DFT results

| Formula | Symmetry | Case | Theory | Remark | Result | lab value |
|---|---|---|---|---|---|---|
| stannite Cu<sub>2</sub>HgGeTe<sub>4</sub> | - | - | DFT-HSE06 | - | calculated VBM–CBM gap 0.3 eV | - |
| Ba<sub>6</sub>BiP<sub>3</sub> (barium bismuth phosphide) | #31 | - | r2SCAN+rVV10 | - | formation energy from the elements -1.2 eV/atom | - |
| NiPdGe (nickel palladium germanide) | #189 | spin-orbit: if heavy | DFT-r2SCAN | - | ω<sub>ln</sub> 12.9 meV; λ<sub>ep</sub>⟨(ħω)²⟩ in r²SCAN, including any correction for spin–orbit coupling 67 meV² | - |
| CdGaSbTe | #31 | temperature: 300, bands: hse06, carriers: electrons, doping: 19 | perturbation theory (r2SCAN) | - | ε<sub>inf</sub> specified in the AMSET settings 10.9 | - |
| Mn<sub>2</sub>Fe<sub>21</sub>B<sub>6</sub> (manganese iron boride) | #225 | - | DFT-r2SCAN | - | shear modulus G 82 GPa; Young's modulus 211 GPa | - |
| cobalt sulfarsenide | #198 | - | DFT-HSE06 | - | N<sub>v</sub>*K* for holes (HSE06) 6.9; minimum effective mass of holes over all directions at the HSE06 level 0.39 m_0; m<sub>h</sub>* in the heaviest direction (HSE06) 0.39 m_0; minimum same-k energy spacing between the topmost valence band and the next near the valence band maximum in HSE06 0.42 eV; assured hole complexity factor calculated with the HSE06 hybrid functional 6.9; assured hole density-of-states effective mass (HSE06) 1.39 m_0 | - |
| GeSi<sub>3</sub>O<sub>8</sub> | #154 | - | DFT-HSE06 | - | calculated VBM–CBM gap 7.0 eV | - |
| Gd<sub>2</sub>W<sub>4</sub>O<sub>15</sub> (gadolinium tungsten oxide) | #14 | - | r2SCAN+U | - | theoretical density 6.24 g/cm^3; energy above the convex hull of competing phases 28 meV/atom | - |
| bismuth tungstate | #12 | - | DFT-HSE06 | - | calculated VBM–CBM gap 3.2 eV | - |
| SrGaGeH | #156 | - | r2SCAN+rVV10 | - | theoretical density 5.08 g/cm^3; energy above the convex hull of competing phases -51 meV/atom; cohesion energy 3.45 eV/atom | - |
| chalcopyrite-type zinc tin phosphide | - | - | HSEsol | - | calculated VBM–CBM gap 1.7 eV | band gap 1.45 eV (chalcopyrite) |
| Zr<sub>2</sub>CN | #166 | - | isotropic Eliashberg theory in PBEsol | - | isotropic Eliashberg T<sub>c</sub> 1.5 K | - |
| Sr4Se3S | R-3m | - | r2SCAN+rVV10 | - | maximum directional lattice thermal conductivity at room temperature from the Boltzmann transport equation with r2SCAN 9.09 W/m·K | - |
| MgZn<sub>3</sub>Se<sub>4</sub> (magnesium zinc selenide) | #121 | - | r2SCAN+rVV10 | - | theoretical density 4.78 g/cm^3; energy above the convex hull of competing phases 17 meV/atom; cohesion energy 3.18 eV/atom | - |
| Ho<sub>2</sub>C<sub>2</sub>Te | #12 | temperature: 300, grain: 1 | DFT-r2SCAN | without scattering by electrons; metallic, and in good metals electrons carry most of the heat; the lattice part leaves out scattering by electrons, so may be too high | maximum directional lattice thermal conductivity at room temperature from the Boltzmann transport equation with r2SCAN 7.53 W/m·K; directionally averaged lattice thermal conductivity κ<sub>l</sub> at room temperature for a monoisotopic composition (Peierls–Boltzmann equation, r2SCAN) 6.85 W/m·K; lattice contribution to the thermal conductivity along a at room temperature (Boltzmann transport, r2SCAN functional) 6.01 W/m·K; lattice thermal conductivity along the b axis at room temperature (BTE, r2SCAN) 7.53 W/m·K; phonon thermal conductivity along the c axis at room temperature from r2SCAN Boltzmann transport calculations 6.51 W/m·K | - |
| CaTi2O4-type iron(II,III) oxide | - | - | r2SCAN+U | - | average volume per atom 10 A^3/atom | Fe3O4 (Fd-3m): volume 10.57 Å³/atom (diffraction) |